First-principles data

Ir₅Ta₃ (space group Pbam) was studied in HSE, where its density of states within about 0.4 eV of the Fermi level equals 0.507 states/eV per atom.
The (100) surface of BaCuPS4 (space group I-4) (16.9 Å film) was studied in GGA-PBEsol, where its electron affinity equals 2.94 eV.
When S2Sn (P63mc) is measured, a = 3.645 Å (4H). Within HSE06+D3, 4H-S₂Sn is found to have a lattice constant a of 3.648 Å and a lattice constant c of 12.17 Å.
Within v2-sregTM, the (10-10) surface of Ru2Ir (space group P-3m1) (4.7 Å film) is found to have a computed band gap of 0.00 eV.
Within PBEsol+D3(BJ), the (110) facet of ordered HgSe₀.₅Te₀.₅ (space group Pmn2₁) (12.0 Å thick film) is found to have an electron affinity of 4.32 eV.
Within PET-OMat-S (machine-learned potential), In2SnSe3 (space group P21/m) is found to have a bulk modulus of 11 GPa.
Experimentally, undoped CaMoO4 (tetragonal scheelite, I41/a) has a band gap of 3.79 eV (powder, UV-vis diffuse reflectance). Ru replacing Mo in scheelite-type CaMoO₄ (space group I4₁/a) (substitution level 1/4) was studied in HSE (remark: doubtful), where its computed widest gap near the Fermi level equals 2.392 eV.
Pd replacing Ga in Ga₂Se₂Te (space group I4₁md) (substitution level 1/12) was studied in HSE, where its substitution energy equals 2.36 eV.
The (010) facet of Al₃HfNiRh₂Zr₂ (space group Amm2) (6.1 Å thick film) was studied in GGA-PBEsol, where its surface energy equals 2.21 J/m2.
Sn3SiO8 (space group P-4m2) was studied in MVS (remark: doubtful), where its hole mass (harmonic mean over directions) equals 3.001 m_e.
Within r²SCAN, the (010) facet of NdO₂ (space group C2/m) (4.0 Å thick film) is found to have a surface energy of 0.99 J/m2.
The (110) facet of Co₄NbTi₅ (space group P4/mmm) (6.3 Å thick film) was studied in r²SCAN (remark: doubtful), where its net magnetic moment equals 0.05 μB/atom.
As measured, undoped OZn (zinc blende, F-43m) has a band gap of 3.27 eV. Within r2SCAN+D3(BJ), Hf replacing Zn in OZn (space group F4̄3m) (substitution level 1/16) is found to have a computed widest gap near the Fermi level of 1.153 eV and a computed gap between filled and empty levels of 0.000 eV.
Within LDA, the (110) facet of BrFOSn₂ (space group Cmme) (10.3 Å thick film) is found to have an electron affinity of 3.38 eV.
Within HSE, the (101̄0) facet of CaGa₄NiPd₂ (space group R3̄m) (3.6 Å thick film) is found to have a computed band gap of 0.00 eV.
Within rVV10, the (001) facet of AlNi₄ (space group I4/m) (7.1 Å thick film) (remark: doubtful: it includes the strain energy of another functional's geometry) is found to have a surface energy of 2.38 J/m2.
Within GGA-PBEsol, CrIr₂ (space group P6̄2m) is found to have a formation energy of -0.16 eV/atom.
A neutral Ta vacancy (site 2 of 2) in ordered Ta₂.₅Nb₀.₅Rh (space group P4̄m2) (32 atoms per supercell) was studied in GGA-PBEsol, where its density of states within about 0.4 eV of the Fermi level equals 0.766 states/eV per atom.
Within rVV10, a 2D slab of I₂PdSe₆ (space group P1̄) (1L) (remark: doubtful: it relaxed to a cell whose proportions differ from the given one's by over 8%) is found to have an electron affinity of 4.70 eV.
A slab model of the (010) surface of Ir₂MnTe₆ (ca. 8 Å thick, in the ordered crystal's own setting) was studied in LDA, where its net magnetic moment equals 0.26 μB/atom.
Within HSE, the (010) surface of Zr2Ti3Ge4 (space group P21/c) (6.9 Å film) is found to have a work function of 3.21 eV.
Within MS-B86bl, Nb on a lattice site (site 2 of 3) in open-framework Si (Si24) (substitution level 1/36) (remark: doubtful: it includes the strain energy of another functional's geometry) is found to have a substitution energy of 3.29 eV.
The (100) facet of α-O₅V₂ (space group Pmmn) (5.3 Å thick film) was studied in LDA, where its ionization energy equals 8.58 eV.
The (101) facet of Al₄Mg₅Zn₄ (space group I4/m) (11.3 Å thick film) was studied in HSE, where its work function equals 3.82 eV.